Li2CdGeS4 (Pmn21) was studied in SCAN, where its E_f equals -1.00 eV/atom.
Within r2SCAN+D3, B2 RuGa (Pm-3m) is found to have an E_f of -0.35 eV/atom. Measurements on it find a formation enthalpy of -70.8 kJ/mol (give or take 0.024, by direct synthesis calorimetry).
szomolnokite (FeSO4·H2O) was studied in PBE+D3 (remark: D3 may have made this false), where its E_f equals -1.22 eV/atom. Experiment gives FeSO4·H2O (C2/c) a formation enthalpy of -1243 kJ/mol for FeH2SO5 (298.15 K, compiled experimental value).
trigonal trimagnesium diantimonide was studied in r2SCAN-L, where its E_f equals -0.45 eV/atom. In experiments on it, the formation enthalpy is -68 kcal/mol.
Y-211 (Y-211) was studied in r2SCANh, where its E_f equals -3.02 eV/atom. In the lab, it shows a formation enthalpy of -2660 kJ/mol (orthorhombic Pnma, 298 K, dissolution calorimetry).
Within vdW-DF2, Ag7PbP3S12 (P21/c) (remark: it relaxed far from the starting structure) is found to have an E_f of -0.28 eV/atom.
Within B3LYP, defect chalcopyrite HgIn2Te4 is found to have an E_f of -0.42 eV/atom.
Within revPBE, orthorhombic aluminium tungstate is found to have an E_f of -2.32 eV/atom.